At the r2SCAN+U level, the lithium manganese chromium oxide Li4MnCrO6 (C2, monoclinic) shows a volume of 8.3 Å³ per atom.
At the DFT (PBE) level, Ca3YH9 (Pm-3m) shows a volume of 11.9 Å³ per atom.
At the r2SCAN+rVV10 level, cobaltous iodide (CoI2) (Pmc21, orthorhombic) shows a volume of 35.0 Å³ per atom.
According to r2SCAN meta-GGA, PaHO2 (P63/mmc, hexagonal) has a volume of 10.5 Å³ per atom.
According to r2SCAN meta-GGA, the thallium lead telluride Tl2PbTe2 (R-3m, rhombohedral) has a volume of 36.3 Å³ per atom.
When Mg(OH)2 (P-3m1) is measured, the volume is 8.20 Å³/atom (diffraction). At the HSE06+D3 level, brucite MDH shows a volume of 7.7 Å³ per atom.
According to r2SCAN+rVV10, USbN (I4/mmm, tetragonal) has a volume of 21.2 Å³ per atom.
At the r2SCAN+rVV10 level, SrGeBr4 (P2/m, monoclinic) shows a volume of 32.8 Å³ per atom.
At the r2SCAN meta-GGA level, the lithium manganese palladium germanide LiMnPdGe (F-43m, cubic) shows a volume of 14.2 Å³ per atom.
According to r2SCAN meta-GGA, Zr5Os3 (P63/mcm) has a volume of 19.3 Å³ per atom.
Measurements on La2S3 (Pnma) find a volume of 25.78 Å³/atom (diffraction). According to DFT (PBE), La2S3 (Pnma) has a volume of 25.3 Å³ per atom.
Experimentally, Ag2PSe3 (P212121) has a volume of 22.54 Å³/atom (diffraction). At the optB86b-vdW level, silver hexaselenohypodiphosphate (Ag2PSe3) (R-3, rhombohedral) shows a volume of 22.2 Å³ per atom.
According to r2SCAN+rVV10, CaBiO2I (I4mm, tetragonal) has a volume of 21.0 Å³ per atom.
Measurements on RuAs2 (Pnnm) find a volume of 16.61 Å³/atom (diffraction). At the r2SCAN meta-GGA level, RuAs2 (Fm-3m) shows a volume of 17.3 Å³ per atom.
At the DFT (PBE) level, Mg2NiGa (F-43m) shows a volume of 15.7 Å³ per atom.
According to r2SCAN+U, KCoF5 (P4/m) has a volume of 14.6 Å³ per atom.
According to r2SCAN meta-GGA, the nickel cobalt selenide Ni2CoSe3 (P63/mmc, hexagonal) has a volume of 16.4 Å³ per atom.
According to r2SCAN meta-GGA, CrSbO3 (Pnma, orthorhombic) has a volume of 11.3 Å³ per atom.
When CsCoF4 (I-4c2) is measured, the volume is 16.57 Å³/atom (diffraction). According to r2SCAN+U, CsCoF4 (P4/nmm) has a volume of 16.2 Å³ per atom.
According to r2SCAN+U, TlBa2MnO5 (Ima2) has a volume of 15.6 Å³ per atom.
At the r2SCAN meta-GGA level, SrOsO4(OH)2 (P1, triclinic) shows a volume of 14.1 Å³ per atom.
At the r2SCAN+D4 level, Bi3Al2Te3I2Br7 (Cm, monoclinic) shows a volume of 37.3 Å³ per atom.
According to r2SCAN meta-GGA, intermetallic NaAu2Sn2 (I4/mmm, tetragonal) has a volume of 25.1 Å³ per atom.
According to r2SCAN meta-GGA, barium tritelluride (BaTe3) (P-421m, tetragonal) has a volume of 36.2 Å³ per atom.